Computed values

compound & symmetry & case & method & remark & result & experiment \\
\hline
Al1 In3 O6 & R3 & under biaxial strain of +1.2% in the (0001) plane & PBE & - & electron band mass 0.18 m₀ & - \\
iron oxychloride (FeOCl) & P2/c & - & rVV10 & - & V/N 16 Å^3/atom & FeOCl (Pmmn): volume 16.47 Å³/atom (diffraction) \\
Hg4 Mg2 S3 Te3 & P3m1 & - & PBEsol & - & V/N 29 Å^3/atom & - \\
Co1 Ni1 Ru1 Si6 & Imm2 & - & PBE & - & V/N 14 Å^3/atom & - \\
As1 Hg1 K1 & P6$_{3}$mc & - & AM05 & without LO-TO splitting & highest-frequency Γ mode without LO–TO splitting 162 1/cm & - \\
Ba1 Li1 Nb1 O6 Ti1 & F$\bar{4}$3m & - & r²SCAN & - & electron band mass 0.52 m₀ & - \\
magnesium oxide (MgO) & P6$_{3}$/mmc & - & PBEsol & - & V/N 18 Å^3/atom & MgO (Fm-3m): volume 9.28 Å³/atom (77 K, diffraction) \\
Mg1 Si2 & R$\bar{3}$m & under uniaxial strain of +1.6% in the [0001] direction & PBEsol & - & D(E) averaged from about 0.2 eV below to about 0.2 eV above E$_{F}$ 0.275 states/eV per atom; average Fermi velocity 7.897 10⁵ m/s; energy difference ΔE with respect to the unstrained lattice 1.502 meV atom⁻¹; uniaxial stress σ (positive in tension) 1.524 GPa & - \\